First-principles data

* orthorhombic Pb2ZrTiO6 (lead zirconium titanium oxide) (space group Imm2): LAK theoretical min. direct gap 3.272 eV
* rhombohedral ordered Sn2.5Ge0.5C2 (space group R3m), under 20 GPa: DFT-PBEsol V/N 15.6 Å3/atom
* rhombohedral Li2FeNi3O8 (lithium iron nickel oxide) (space group R-3m), +1.5% strain applied along the [0001] axis: DFT-PBEsol (remark: doubtful) E(ε) − E(0) 1.304 meV atom⁻¹, axial stress under uniaxial loading (tensile positive) 3.322 GPa
* hexagonal TaFeGe (tantalum iron germanide) (space group P-62m): DFT-PBEsol E_f -0.37 eV/atom
* orthorhombic Mo5B6 (molybdenum boride) (space group Cmmm), under biaxial strain of -3% in the (001) plane: DFT-PBEsol V/N 9.4 Å3/atom
* Rh3Se8 (space group R-3): DFT-PBEsol V/N 19.0 Å3/atom [experiment: volume 19.54 Å³/atom (diffraction)]
* rhombohedral HfVN2 (hafnium vanadium nitride) (space group R-3m): PET-OMAD-S (machine-learned potential) wavenumber of the lowest-lying optical phonon at the Brillouin zone centre (negative if imaginary) 103.0 cm^-1
* GaIn2Se2S, atomically thin sheet, uniaxial strain ε_xx = +0.75%, x ∥ shortest lattice vector: DFT-PBEsol valence band maximum below the vacuum level 6.04 eV
* tetragonal SrLaCuO4 (strontium lanthanum copper oxide) (space group I4mm): MACE-MPA-0 (machine-learned potential) E_f -2.39 eV/atom
* HfZrS4 (space group P-3m1), -4.5% uniaxial strain along [1-100]: PBE+D3(BJ) V/N 21.0 Å3/atom
* 2H-InCuO2, under biaxial strain of +3.6% in the (0001) plane: r2SCAN+D3(BJ) E(ε) − E(0) 20.95 meV atom⁻¹, ⟨σ_∥⟩ (tension positive) 6.555 GPa
* TaSe2 (space group P63/mmc): optB88-vdW density of states within about 0.2 eV of the Fermi energy 0.871 states/eV per atom